Within DFT (PBE), B2 CoAl ((001) in-plane biaxial strain of +2%) is found to have a volume of 11.9 Å³/atom.

As1 In2 N1 in R3m, #160 ((11-20) in-plane biaxial strain of +0.5%) was studied in SevenNet-l3i5 (machine-learned potential), where its volume equals 21.9 Å³/atom.

ordered CuIn0.5Al0.5O2 in Imm2, #44 ((100) in-plane biaxial strain of -1%) was studied in DFT (PBEsol), where its longest distance from In to its first shell of neighbours equals 2.175 Å and its strain normal to the (100) plane equals 0.899 %.

Within GLLB-SC, ordered CdS0.75Se0.25 in P-43m, #215 is found to have a hole mass (harmonic mean over directions) of 0.340 m_e.

Within WC, wurtzite CdO ((0001) in-plane biaxial strain of +2%) (remark: without LO-TO splitting) is found to have a highest zone-center phonon frequency of 395 cm-1. In the lab, unstrained CdO (rocksalt, Fm-3m) shows a highest zone-centre phonon of 262 cm⁻¹ (infrared measurements).

Ni1 Pd1 Si2 in Pmn21, #31 ((010) in-plane biaxial strain of -1.2%) was studied in PET-OMAD-S (machine-learned potential), where its energy relative to the unstrained cell equals 2.437 meV/atom and its mean in-plane stress, positive in tension equals -2.501 GPa.

Ag1 Co1 Cu2 in P6/mmm, #191 was studied in DFT (PBE), where its volume equals 16.3 Å³/atom.

Within PET-OMAD-S+D3(BJ) (machine-learned potential), K1 P1 Sn1 in P63mc, #186 is found to have a bulk modulus of 34 GPa.